Computed values

compound	space group	method	volume [Å³ per atom]	measured
NbSeBr₃	P2/c	r2SCAN+rVV10	28	volume = 28.31 Å³/atom (293 K, diffraction)
Ho₂Th	R3̄m	r2SCAN+rVV10	31	-
Rb₂MnF₈	Pnma	r2SCAN+rVV10	14	-
Ti₃PdZn₂	P4mm	GGA-PBEsol	15	-